{"formula": "monoclinic nickel diphosphide", "case": "compare: structure", "xc": "RPBE", "RPBE equilibrium volume [Å³ per atom]": 15.31, "ΔE_f (RPBE) [eV atom⁻¹]": -0.339, "measured": "volume = 14.59 Å³/atom (diffraction), formation enthalpy = -129.3 kJ/mol (298 K, relative to white phosphorus)"}